Computed values

We ran PET-OMat-S (machine-learned potential) on costibite CoSbS (Pmn2₁, orthorhombic) and found that its atomic volume is 17.2 A^3/atom. When it is measured, the volume is 17.15 Å³/atom (diffraction).
When wurtzite CdSe (P6₃mc, hexagonal) is calculated with PBE+D3(BJ), the atomic volume is 29.0 A^3/atom. When it is measured, the volume is 28.05 Å³/atom (diffraction).
When Pd12In3Pb (Im-3m) is calculated with r²SCAN, the atomic volume is 16.3 A^3/atom.
When SrAu₅ (P6/mmm, hexagonal) is calculated with r²SCAN (remark: doubtful: the k-mesh, or the interpolation on it, may be too coarse), the atomic volume is 21.3 A^3/atom. In the lab, it shows a volume of 21.10 Å³/atom (diffraction).